* PbCl2 (space group Cmce), on the lattice of PbBr2: GW (G0W0 from PBE) theoretical band gap 4.72 eV; vs observed: unstrained PbCl2 (orthorhombic, Pnma): band gap = 4.88 eV (298 K)
* ZrSn2S5Se (space group P3m1): PBE0@PBE theoretical band gap 2.30 eV
* Mg7ZnO8 (space group P2/m), at 4.5 GPa: LAK theoretical band gap 4.86 eV
* monoclinic ZrO2 (space group P21/c): GW (G0W0 from PBE) theoretical band gap 5.11 eV; vs observed: band gap = 5.3 eV
* θ-TaN (space group P-6m2), +2.4% uniaxial strain along [1-100]: r2SCAN+SOC theoretical band gap 0.00 eV; vs observed: unstrained TaN (ε, hexagonal B35): band gap = 0 eV (a metal, no gap)
* Sc3AlN4 (space group Pmmm): LDA theoretical band gap 0.20 eV
* Hf3SnO8 (space group Immm), on the lattice of Ti3SnO8: HSE06 theoretical band gap 5.22 eV
* LuCuNI (space group P3m1): GW (G0W0 from PBE) (remark: doubtful) theoretical band gap 1.58 eV
* SnC (space group P63mc): GW (G0W0 from PBE) theoretical band gap 1.36 eV
* MgCd2S2Se (space group P3m1), -1.6% biaxial strain in the (11-20) plane: r2SCAN theoretical band gap 1.60 eV
* CdZnTe2 (space group R3m): revPBE theoretical band gap 0.91 eV
* PtCo7Ge7Si (space group Cm), -1% biaxial strain in the (010) plane: PBEsol theoretical band gap 0.00 eV
* Pt2S3Se (space group P3m1): PBE+D3(BJ) theoretical band gap 0.35 eV
* ZrPbGeSiO8 (space group P2): HSEsol theoretical band gap 3.18 eV
* SnSiO4 (space group Cmmm), on the lattice of TiSiO4: LAK theoretical band gap 4.16 eV
* MnPTe3 (space group C2/m), -3% biaxial strain in the (001) plane, other dimensions held: vdW-DF theoretical band gap 0.00 eV
* MgHgS2 (space group R3m), -3.6% biaxial strain in the (0001) plane, other dimensions held: HSE06@PBE theoretical band gap 1.90 eV
* Mg2TiGeO6 (space group R3): GW (G0W0 from PBEsol) theoretical band gap 5.41 eV
* B2 RbBr: r2SCAN theoretical band gap 4.81 eV; vs observed: RbBr (rocksalt, Fm-3m): band gap = 7.4 eV
* MnPS3, two-dimensional (2D) nanosheet, on the lattice of MnPSe3: HSE06 theoretical band gap 2.14 eV
* SnGe5N8 (space group R-3m), +2% uniaxial strain along [1-100]: PBEsol theoretical band gap 0.84 eV
* InGaAl2S6 (space group R3): PBE0@PBE theoretical band gap 2.91 eV
* V3GeN (space group Cmcm), at 10 GPa: r2SCAN theoretical band gap 0.00 eV
* Au5Ag2 (space group R-3m): r2SCAN+rVV10 theoretical band gap 0.00 eV